We ran PBEsol on coesite (silica) and found that its V/N is 11.7 Å³ per atom. Experimentally, it has a volume of 11.38 Å³/atom (diffraction).
When Ta4NbMoC2N4 (P3m1) is calculated with PBE, the V/N is 11.0 Å³ per atom.
We ran PBE+U on NaMgFeF6 (P-31c) and found that its V/N is 12.1 Å³ per atom.
When In$_{6}$P$_{3}$As$_{2}$Sb (P3m1) (-1.5% biaxial strain in the (0001) plane) is calculated with MACE-MPA-0+D3(BJ) (machine-learned potential), the V/N is 27.6 Å³ per atom.
We ran PET-OMAD-S (machine-learned potential) on Ti2W5 (Fmmm) (+2% uniaxial strain along [100]) and found that its V/N is 15.8 Å³ per atom.
We ran PET-OMAD-S+D3(BJ) (machine-learned potential) on HfSi5C6 (P3m1) and found that its V/N is 11.0 Å³ per atom.
When iridium is calculated with PBE, the V/N is 14.5 Å³ per atom. In experiments on Ir (Fm-3m), the volume is 14.15 Å³/atom (diffraction).
When HfTaAl3C4 (P-6m2) (-1.6% uniaxial strain along [1-100]) is calculated with PBEsol, the V/N is 11.2 Å³ per atom.
When titanium (Im$\bar{3}$m) is calculated with PBE, the V/N is 17.3 Å³ per atom. Experiment gives it a volume of 17.68 Å³/atom (298 K, diffraction).
When Cs$_{2}$PdC$_{2}$ (P$\bar{3}$m1) is calculated with PET-OMat-S (machine-learned potential), the V/N is 30.4 Å³ per atom. Experimentally, it has a volume of 29.02 Å³/atom (diffraction).
We ran LDA on yttrium oxide (P4$_{2}$/mcm) and found that its V/N is 15.1 Å³ per atom. Measurements on Y2O3 (Ia-3) find a volume of 14.81 Å³/atom (diffraction).
We ran GFN1-xTB (tight binding) on PbSi$_{3}$C$_{4}$ (Amm2) (Amm2 order) and found that its V/N is 12.5 Å³ per atom.
When WSTe (P6$_{3}$mc) is calculated with PBE+D3(BJ), the V/N is 20.4 Å³ per atom.
When LiCuF$_{2}$ (P4/mmm) is calculated with optB88-vdW (remark: doubtful: it relaxed to a cell whose proportions differ from the given one's by over 8%), the V/N is 10.9 Å³ per atom.
When Li₂TiMoO₆ (R3, no. 146) is calculated with PBEsol, the V/N is 10.0 Å³ per atom.
When CSi$_{5}$ (P$\bar{6}$m2) (-0.5% biaxial strain in the (0001) plane) is calculated with GFN1-xTB (tight binding), the V/N is 18.1 Å³ per atom.